## Pt2Ag3F (P-3m1)
r²SCAN results
bulk modulus B: 159 GPa

## KBa4Sr3Bi3Te3 (R3), (02-21) facet
r2SCAN+rVV10 results
specific surface energy: 0.6 J/m²

## Re5PtB (Cmcm)
r²SCAN results
ΔE_f: -0.1 eV per atom

## RuPtZn6 (Fm-3m)
r²SCAN results
ΔE_f: -0.3 eV per atom

## MgGaAlTe4 (I-4)
r2SCAN+rVV10 results
bulk modulus B: 32 GPa

## NaScSn (P4/nmm)
r²SCAN results
D_calc: 3.37 g/cc
signed distance to the hull of all other phases (positive above): 130 meV per atom
cohesive energy E_c: 3.17 eV per atom

## spinel mercury indium sulfide, neutral missing In atom (V(In)), μ_In at the In-rich limit
r²SCAN results
E_f: 4.4 eV

## CuZnAlTe3 (Cm), interstitial H (H(i))
the study of a defect (r2SCAN+rVV10, against HSE06's band edges) results
defect formation energy (DFE) with E_F at the center of the band gap, under defect-favoring growth conditions: 1.14 eV

## SrIF (strontium fluoroiodide) (R-3m), (0001) facet
r2SCAN+rVV10 results
specific surface energy: 0.1 J/m²

## MgTiO3 (magnesium titanate) (Ibca), neutral missing O atom (V(O))
r²SCAN results
remark: unsure
change in net magnetic moment per vacancy: 0.00 μ_B

## Sc2WAl3 (R-3m), (01-12) surface
r²SCAN results
work function Φ: 3.9 eV

## GaZrTe3 (R-3), (0001) facet
r2SCAN+rVV10 results
VBM depth below vacuum: 5.4 eV

## Cs3ErAs2 (Ibam)
HSE06 results
remark: 4f levels left out
theoretical VBM–CBM gap: 1.2 eV

## MoO3 (molybdenum trioxide) (P2_12_12_1)
HSE06 results
theoretical VBM–CBM gap: 3.1 eV
measured: MoO3 (orthorhombic, Pnma): band gap 3.03 eV (powder, UV-vis diffuse reflectance)

## La4Ni3O12 (C2/m)
r²SCAN results
ΔE_f: -2.5 eV per atom

## Li3In17N18 (Pm), (001) facet
r²SCAN results
remark: may be polar
specific surface energy: 1.4 J/m²